Simulation summary

r2SCAN + SOC predicts that the thallium lead iodide Tl<sub>3</sub>PbI<sub>5</sub> (space group P2<sub>1</sub>2<sub>1</sub>2<sub>1</sub>) has a valence spin splitting of 24 meV and a conduction spin splitting of 140 meV. DFT-HSE06 predicts that the cesium uranium oxide Cs<sub>3</sub>U<sub>2</sub>O<sub>7</sub> (space group Cmcm) has a computed least direct gap of 2.98 eV. DFT-r2SCAN gives the lithium neptunium titanium sulfide Li<sub>2</sub>NpTiS<sub>4</sub> (space group P2/m) a formation energy of -1.72 eV/atom. r2SCAN shifted to the HSE06 gap predicts that clinopyroxene NaScGe2O6 has a refractive index at long wavelengths of 1.76, an electronic permittivity of 3.09, a refractive index at 589 nm of 1.78, a birefringence at long wavelengths of 0.041, a birefringence at 589 nm of 0.044 and a Abbe number of 47. DFT-r2SCAN gives the scandium titanium zinc oxide Sc<sub>2</sub>TiZnO (space group P4/mmm) a reflectance (450 nm) of 48 %, a reflectance (550 nm) of 52 %, a reflectance (633 nm) of 55 % and a reflectance (650 nm) of 55 %. r2SCAN+rVV10 predicts that C<sub>14</sub>H<sub>20</sub>Br<sub>3</sub>IN<sub>2</sub> (space group C2/c) has a distance to the next valence band of 0.00 eV. r2SCAN+U shifted to the HSE06 gap gives the strontium iron oxide Sr<sub>2</sub>FeO<sub>3</sub> (space group Immm) a refractive index at long wavelengths of 2.02, an electronic permittivity of 4.08, a refractive index at 589 nm of 2.11, a birefringence at long wavelengths of 0.122, a birefringence at 589 nm of 0.200 and an onset of direct absorption at 1 per μm of 3.15 eV. DFT-r2SCAN predicts that the molybdenum nitride Mo<sub>2</sub>N<sub>3</sub> (space group Cm) has a states at the Fermi level of 0.035 per eV per atom. DFT-r2SCAN gives LiAgZrF6 (space group P-31c) a computed band gap of 3.87 eV. DFT-r2SCAN predicts that orthorhombic Np has a bulk modulus of 157 GPa. Experimentally, Np (Pnma) has a bulk modulus of 117 GPa (polycrystal, 298 K, ultrasonic pulse overlap). DFT-r2SCAN predicts that KAsH (space group C2/m) has a mean electron effective mass of 0.44 m_e. DFT-r2SCAN predicts that La8CuAg2 (space group C2/m) has a mean Bader basin volume (La) of 30.3 Å³, a mean Bader basin volume (Cu) of 29.5 Å³ and a mean Bader basin volume (Ag) of 33.8 Å³.